Simulation summary

hybrid DFT (HSE06) predicts that monoclinic RbY₃Hf₂O₉ (No. 4) has a calculated minimum direct band gap of 5.31 eV. DFT (r2SCAN) gives the (100) face of orthorhombic NbV₃O₁₀ (No. 31) a specific surface energy of 0.5 J/m^2. r²SCAN+U gives cubic K₂CaOsO₆ (No. 225) a formation enthalpy of -1.8 eV/atom. DFT (r2SCAN) predicts that rhombohedral Ti₃₂CuC₂₈ (No. 155) has a calculated band gap of 0.0 eV. PET-MAD predicts that the (100) face of rock-salt manganese mononitride has an adsorption energy of intact CO₂ from a machine-learned potential, with geometries optimized by the same potential of -0.29 eV. DFT (r2SCAN) gives orthorhombic Tm₂Pt (No. 62) a compression modulus of 83 GPa. DFT (r2SCAN) predicts that rhombohedral Ir₃S₈ (No. 148) has a largest local moment of 0.22 μ_B, a saturation magnetization of 0.00 T and an energy of the lowest non-ferromagnetic order relative to the ferromagnetic state of -17 meV per magnetic atom. r²SCAN+rVV10 gives tetragonal molybdenum oxide tetrafluoride (No. 79) a formation enthalpy of -2.6 eV/atom. Measurements on MoOF4 (P21/c) find a formation enthalpy of -1380 kJ/mol (alkaline hydrolysis calorimetry).